First-principles data

crystal  space group  case  functional  remark  result  observed
TiTlBr6  R-3  -  MVS  -  DOS near E_F (about ±0.2 eV) 0.396 states/eV per atom  -
NaAg3HfTe4  P-43m  -  PBEsol  -  harmonic average of the effective mass of holes over crystal directions 0.458 m₀  -
cubic BaSnO3  Pm-3m  at 2 gigapascals  PBEsol  -  polycrystalline longitudinal elastic wave velocity v_l 6.365 km s⁻¹; transverse acoustic velocity v_T in polycrystalline form 3.722 km s⁻¹; elastic Debye temperature θ_D 510.8 K  BaSnO3 (Pm-3m): longitudinal speed of sound 6.37 km/s (at 95% of full density, at room temperature, by ultrasonic pulse-echo, on a polycrystal); BaSnO3 (Pm-3m) at ambient pressure: Debye temperature 522 K (polycrystal, 95% dense, from elastic constants, ultrasonic pulse-echo sound speeds); BaSnO3 (cubic, Pm-3m) at ambient pressure: transverse speed of sound 3.814 km/s (ceramic, ultrasonic pulse-echo)
Be3CdCu3S7  R3m  -  PET-OMAD-S (machine-learned potential)  -  C44 25.04 GPa; Poisson's ratio from the Hill-averaged bulk and shear moduli 0.354; polycrystalline longitudinal elastic wave velocity v_l 5.487 km s⁻¹; transverse acoustic velocity v_T in polycrystalline form 2.606 km s⁻¹; elastic Debye temperature θ_D 342.4 K  -
Co2PdFe4  I4mm  -0.8% isotropic strain within the (110) plane  PBEsol  -  magnetic moment per atom 2.00 μ_B/atom  -
Bi4As2Se3  P-3m1  -0.75% strain applied along the [1-100] axis  rev-vdW-DF2  -  average volume per atom 28.1 Å³/atom  -
Nb3GaC2  P6_3/mmc  -  HSE06  without LO-TO splitting  ω_max(Γ) 670 cm⁻¹  -
SrMgSi4  P6/mmm  -  PET-OMat-S (machine-learned potential)  -  Hill-averaged shear modulus G_H 31.17 GPa; polycrystalline Young's modulus (Hill) 77.13 GPa; Poisson's ratio from the Hill-averaged bulk and shear moduli 0.237  -